## Au4 V1 (space group #69)
r²SCAN results
mean density of states in a window of roughly ±0.4 eV centred on EF: 0.463 states/eV per atom
largest atomic spin magnetic moment: 2.076 μB
lab value: Au4 V1 (I4/m): ordered moment 1 μB (for V, pulsed-field magnetization)

## Mg3 Pt2 (space group #12)
PBEsol results
atomic volume: 18.2 A^3/atom

## Au1 Ba2 Ca1 (space group #123)
r²SCAN results
a-axis lattice constant: 4.048 angstrom
c lattice constant: 10.42 angstrom

## N1 Ti1 Zr2(11-20) (space group #194), 4.8 Å thick film
PBEsol results
mean density of states in a window of roughly ±0.2 eV centred on EF: 1.260 states/eV per atom

## As1 Co1 O4 (space group #12), freestanding sheet, 1-layer slab
HSE06+D3 results
remark: doubtful
mh* (harmonic average over directions): 2.225 m_e

## I4 O3 W2 (space group #12), freestanding sheet, 2-layer slab
rVV10 results
cleavage energy Ecl: 0.33 J/m^2

## Rh3NiGa2 (space group P-3m1), (11-20) surface, 6.3 Å film
HSE06 results
near-EF spin polarization: -22.85 %
largest atomic spin magnetic moment: 1.374 μB

## Ir2 Pd1 Y3 (space group #65), neutral missing Ir atom (VIr), simulation box of 24 atoms
HSE06 results
mean density of states in a window of roughly ±0.4 eV centred on EF: 0.398 states/eV per atom

## B1 Ni2 Rh4 Ti2 (space group #139), Hf-on-Ti substitution (HfTi), substituted fraction x = 1/8
vdW-DF3-opt1 results
remark: doubtful: it includes the strain energy of another functional's geometry
substitution energy: -0.70 eV

## Hf1 O6 Pt1 Sr2 (space group #12)
r²SCAN results
a-axis lattice constant: 9.821 angstrom
cell length b: 5.659 angstrom
c lattice constant: 5.723 angstrom

## Hf3Zr4N7 (space group C2/m)
r²SCAN results
a-axis lattice constant: 5.585 angstrom
cell length b: 3.224 angstrom
c lattice constant: 18.54 angstrom

## C3 Nb2 Zr1(010) (space group #71), 6.8 Å thick film
HSE12s+SOC results
remark: doubtful: it includes the strain energy of another functional's geometry
γ_surf: 1.60 J/m^2

## Pd1 Sn1 Zr1 (space group #194), neutral missing Pd atom (VPd), 36-atom supercell, referenced to the pure elements
r2SCAN+SOC results
formation energy E_f: 1.44 eV

## Ag1 Sc1 Te2 (space group #160), neutral missing Sc atom (VSc), simulation box of 28 atoms
HSE06 results
calculated largest gap near EF: 1.070 eV
calculated energy separation between the highest filled and lowest empty states: 0.000 eV

## Ga3 Pd2 Sr1 (space group #191), neutral missing Sr atom (VSr), 36-atom supercell, referenced to the pure elements
BEEF-vdW results
remark: doubtful: it includes the strain energy of another functional's geometry
formation energy E_f: 2.77 eV

## Ge1 Ti2, (10-10) slab, roughly 12 Å in thickness, outermost Ti sites occupied by Ni
PBEsol results
workfunction: 5.07 eV